Task: estimate the vdW-DF-cx result for hexagonal WSSe (space group P-6m2, no. 187) (-1% isotropic strain within the (0001) plane).
Answer: conduction-band effective mass 0.45 m0

Task: estimate the DFT (PBEsol) result for orthorhombic HfZr2N3 (space group Cmcm, no. 63).
Answer: longest N bond length in the first coordination shell 2.296 Å

Q: What does DFT (PBEsol) give for trigonal RuMoCN (space group P3m1, no. 156)?
A: The calculated band gap is 0.00 eV.

Q: What does LAK give for a free-standing 2D crystal of WSeTe (remark: doubtful)?
A: The VBM depth below vacuum is 5.47 eV.

Q: What does hybrid DFT (HSE06) give for a free-standing 2D crystal of titanium diselenide (TiSe2) (fixed HfSe2 cell)?
A: The electron affinity (EA) is 5.10 eV.

Q: What does DFT (PBEsol) give for tetragonal Li6O2ClBr (space group P4/mmm, no. 123) (+2% isotropic strain within the (001) plane) (remark: doubtful)?
A: The orientationally averaged effective hole mass (harmonic average) is 1.124 m0.

Q: What does DFT (PBE) give for rhombohedral ordered Sn0.125Ge0.625Si0.25 (space group R3m, no. 160) (under 4.5 GPa pressure)?
A: The lattice constant a is 4.012 Å, the lattice constant c is 39.37 Å, the mass density is 4.883 g/cc, the mean nearest-neighbour (NN) spacing is 2.419 Å, the shortest Ge–X distance (X in the first shell) is 2.431 Å and the longest Ge bond length in the first coordination shell is 2.617 Å.

Q: What does rev-vdW-DF2 give for rhombohedral Li2TaNbO6 (space group R3, no. 146) (under 2.5 GPa pressure)?
A: The orientationally averaged effective hole mass (harmonic average) is 1.793 m0.

Q: What does PET-OMat-S (machine-learned potential) give for Pb3HfZr2Se9 (space group P3m1) (at 4 GPa)?
A: The volume is 28.1 Å3/atom.

Task: estimate the DFT (PBEsol) result for NaLuHf2O6 (space group Pmm2).
Answer: ΔE_f -3.27 eV/atom

Task: estimate the r²SCAN0+D4 result for NaNdS2 (space group R-3m) (-0.5% biaxial strain in the (0001) plane).
Answer: largest single-site spin moment (m_max) 2.988 μB

Task: estimate the DFT (PBE) result for tetragonal CaCu2O2 (space group I4_1/amd, no. 141) (under 15 GPa pressure).
Answer: lattice constant a 4.946 Å, lattice constant c 9.576 Å, mass density 5.648 g/cc, mean nearest-neighbour (NN) spacing 1.921 Å, shortest Cu–X distance (X in the first shell) 1.846 Å and longest Cu bond length in the first coordination shell 1.846 Å

Q: What does PBE+D3(BJ) give for 4H-tin diselenide (-1.5% isotropic strain within the (0001) plane)?
A: The strain component in the direction normal to (0001) is 1.397 %.

Q: What does SCAN give for hexagonal InGaO3 (space group P6_3/mmc, no. 194)?
A: The calculated band gap is 1.78 eV.
Experimentally, InGaO3 (β-Ga2O3 type, C2/m) has a band gap of 3.3 eV (approximate).

Task: estimate the r²SCAN+rVV10 result for hexagonal MoReS3Se (space group P-6m2, no. 187).
Answer: D(E) averaged from about 0.4 eV below to about 0.4 eV above E_F 0.374 states/eV per atom

Q: What does rev-vdW-DF2 give for monoclinic ordered W0.25Mo0.75O3 (space group Pm, no. 6) (+1.5% isotropic strain within the (001) plane)?
A: The calculated band gap is 1.58 eV.

Q: What does r²SCAN+D3(BJ) give for monoclinic zirconium tetrabromide (ZrBr4) (space group P2/c, no. 13)?
A: The shortest Br–X distance (X in the first shell) is 2.479 Å and the longest Br bond length in the first coordination shell is 2.825 Å.

Task: estimate the DFT (PBEsol) result for PdNiSi2 (space group P21/m) (-0.75% biaxial strain in the (001) plane).
Answer: D(E) averaged from about 0.4 eV below to about 0.4 eV above E_F 0.282 states/eV per atom, elastic strain energy 1.634 meV atom⁻¹ and average in-plane stress (tensile positive) -2.536 GPa

Q: What does hybrid DFT (HSE06) give for orthorhombic Ba3Hf2SnO9 (space group Pmmm, no. 47) (fixed Ba3Ti2SnO9 cell)?
A: The calculated direct band gap is 4.940 eV.

Q: What does DFT (r2SCAN) give for orthorhombic CuAuSn8 (space group C222, no. 21)?
A: The volume is 24.7 Å3/atom.

Q: What does DFT (LDA) give for trigonal Mg3S2Se (space group P-3m1, no. 164) (+1% isotropic strain within the (11-20) plane)?
A: The volume is 18.1 Å3/atom.

Task: estimate the DFT (PBEsol) result for tetragonal Sr2RuSnO6 (space group I4/m, no. 87) (uniaxial strain ∥ [001]: +1%).
Answer: volume 12.7 Å3/atom

Task: estimate the DFT (PBE) result for monoclinic TiSi3O8 (space group C2, no. 5).
Answer: conduction-band effective mass 4.68 m0

Task: estimate the DFT (PBE) result for Ag2Cl (space group P-3m1).
Answer: DOS at E_F 0.177 states/eV per atom, ⟨v_F⟩ 8.429 10⁵ m/s, G_Hill 12.32 GPa, VRH Young's modulus 34.29 GPa, elastic stiffness coefficient c11 59.96 GPa and elastic stiffness coefficient c12 36.31 GPa

Q: What does DFT (PBE) give for rhombohedral lead hafnate (PbHfO3) (space group R3m, no. 160)?
A: The volume is 14.6 Å3/atom.
Experiment gives PbHfO3 (Pbam) a volume of 14.12 Å³/atom (diffraction).

Q: What does DFT (PBE) give for tetragonal GaAl2PAs2 (space group I-4m2, no. 119)?
A: The conduction-band effective mass is 0.12 m0.

Q: What does DFT (PBE) give for orthorhombic CSi3 (space group Pmn2_1, no. 31)?
A: The mass density is 2.678 g/cc, the mean nearest-neighbour (NN) spacing is 1.935 Å, the lattice constant a is 3.396 Å, the length of lattice vector b is 5.793 Å, the lattice constant c is 6.067 Å and the mean C-site bond distance (CN = 4) is 1.952 Å.

Q: What does DFT (PBEsol) give for YAl3O6 (space group R3) (on the lattice of InAl3O6)?
A: The calculated direct band gap is 5.294 eV.

Task: estimate the vdW-DF-C09 result for Hf3Zr2N5 (space group R-3m) (-1% biaxial strain in the (0001) plane).
Answer: D(E) averaged from about 0.2 eV below to about 0.2 eV above E_F 0.320 states/eV per atom, elastic strain energy 3.442 meV atom⁻¹ and average in-plane stress (tensile positive) -4.847 GPa

Task: estimate the PET-MAD-S 1.6 (machine-learned potential) result for rhombohedral silver indium telluride (AgInTe2) (space group R3m, no. 160).
Answer: K_0 37 GPa
As measured, AgInTe2 (I-42d) has a bulk modulus of 34.01 GPa (powder).

Q: What does DFT (PBEsol) give for Ni2GeSi (space group Pmn21)?
A: The volume is 12.5 Å3/atom.

Q: What does PET-MAD-S 1.6 (machine-learned potential) give for monoclinic Mo3Ru3P2 (space group Pm, no. 6)?
A: The K_0 is 246 GPa.